Computed values

[DFT-PBE] V₄CN₃ [P3m1, no. 156], 4.5 GPa: mean atomic volume = 11 Å3/atom
[GLLB-SC] Cd₂SeTe [P3m1, no. 156], under biaxial strain of +3% in the (0001) plane, other dimensions fixed: calculated Eg (direct) = 0.698 eV
[DFT-PBE] Ag₃AuCu₂Sn₂ [Amm2, no. 38], 20 GPa: calculated band gap Eg = 0.0 eV
[r²SCAN+rVV10] Li₆Hf₂O₇ [C2/c, no. 15] (remark: doubtful: it includes the strain energy of another functional's geometry): heat of formation = -2.9 eV per atom
[DFT-PBE] InGaO₃ [R3c, no. 161]: mean atomic volume = 12 Å3/atom [measured: InGaO3 (P63/mmc): volume 11.42 Å³/atom (diffraction)]
[DFT-PBE] SnSSe, two-dimensional crystal, uniaxially strained in-plane by +1.5%, normal to a shortest lattice vector (remark: doubtful): ionization potential = 6.4 eV
[DFT-PBEsol] K3TaNb2O9 [Cm], +3% biaxial strain in the (001) plane: length of lattice vector a = 5.818 Å, lattice parameter b = 17.44 Å, lattice parameter c = 3.923 Å, calculated density = 5.238 g/cm³, avg. NN distance rNN = 2.070 Å, shortest O–X distance (X in the first shell) = 1.870 Å
[PBE+U] SnTiO₃ [Pm3̄m, no. 221], using the SnZrO₃ cell parameters: ν_VRH = 0.240, longitudinal sound velocity vl (polycrystalline) = 5.531 km s⁻¹, isotropic aggregate VS = 3.236 km s⁻¹, Debye temperature from elastic wave velocities = 437.8 K
[DFT (LDA)] Li2Ta2P3Cl3 [Amm2] (remark: doubtful: it includes the strain energy of another functional's geometry): heat of formation = -0.7 eV per atom
[DFT (LDA)] InAl2 [I4/mmm], at 8 GPa (remark: doubtful): average electron speed at the Fermi level = 11.84 10⁵ m/s
[PET-MAD-S 1.6 (machine-learned potential)] InBAsSb [Pm]: lowest zone-center optical phonon frequency (negative if imaginary) = 41.98 cm^-1
[DFT-r2SCAN] W₂Si₃C₅ [I4̄m2, no. 119], ε_biax = -3% in the (001) plane: ε⊥ (normal to the (001) plane) = 2.757 %
[MACE-MPA-0 (machine-learned potential)] HfW₃Mo₂N₆ [P3̄m1, no. 164] (remark: without LO-TO splitting): highest Γ-point phonon frequency = 601 cm^-1
[DFT-PBE] Sr₃HfTiO₇ [I4mm, no. 107] (remark: doubtful: it includes the strain energy of another functional's geometry): heat of formation = -3.1 eV per atom
[PET-OMat-S (machine-learned potential)] Mo₃CoPt₂Si₃ [P3m1, no. 156]: heat of formation = -0.1 eV per atom
[r²SCAN+D3(BJ)] RbBi₂ [Fd3̄m, no. 227] (remark: doubtful): DOS within ~0.2 eV of EF = 0.640 states/eV per atom
[DFT-PBE] Ti₆Ni₁₆Ge₇ [Fm3̄m, no. 225]: maximum spin magnetic moment on a single atom = 0.000 Bohr magnetons
[DFT-HSE06] CaTi₂O₅ [Cmcm, no. 63]: calculated band gap Eg = 4.6 eV
[LAK] NiIn₂SnO₆ [P6̄m2, no. 187], ε_biax = +3.6% in the (0001) plane: DOS within ~0.2 eV of EF = 0.139 states/eV per atom
[DFT-PBE] hexagonal PdTe: mean atomic volume = 23 Å3/atom [measured: volume 21.17 Å³/atom (diffraction)]
[DFT-r2SCAN] SiGe [C2/c, no. 15], 1.5 GPa: mean atomic volume = 21 Å3/atom
[PBE+U] CoZnOS [P3m1, no. 156]: magnetization M = 0.8 μB per atom
[DFT-PBEsol] Hf₃Ti₃AuAl₂ [Amm2, no. 38]: total density of states (TDOS) at EF = 0.882 states/eV per atom
[DFT-PBE] BiSbTe₃, two-dimensional crystal: CBM depth below vacuum = 4.4 eV
[DFT-PBEsol] Ag₅In₃Sb₄ [Pmm2, no. 25], sheared by +1.8% between the [001] and [010] axes: avg. NN distance rNN = 2.936 Å, shortest Sb–X distance (X in the first shell) = 2.892 Å, longest Sb–neighbour distance in the first coordination sphere = 3.314 Å
[GFN1-xTB (tight binding)] Ga₄Al₂P₅As [Pmm2, no. 25], uniaxially strained by -1.5% along [010]: strain energy = 1.553 meV per atom, tension-positive uniaxial stress = -1.520 GPa
[DFT-PBEsol] Ta2WRu [P4/mmm], +3% uniaxial strain along [110], other dimensions held: lowest zone-center optical phonon frequency (negative if imaginary) = 86.58 cm^-1
[DFT-PBE] CuAlNBr [R3m, no. 160]: heat of formation = 0.1 eV per atom
[DFT-PBE] Bi₅SbTe₉, two-dimensional crystal: ionization potential = 5.3 eV
[DFT-PBEsol] CrN [I4/mmm, no. 139], ε_biax = +1.2% in the (100) plane: maximum spin magnetic moment on a single atom = 2.176 Bohr magnetons, strain energy = 3.787 meV per atom, average of the two in-plane principal stresses (tension taken as positive) = 6.203 GPa [measured: unstrained CrN (phase not stated): ordered moment 2.4 μB (for Cr, 77 K)]
[PBE+D4] Ga₂BP₃ [Imm2, no. 44] (remark: doubtful: it includes the strain energy of another functional's geometry): heat of formation = -0.3 eV per atom
[DFT-r2SCAN] MgGa2N2F2 [F-43m]: heat of formation = -1.3 eV per atom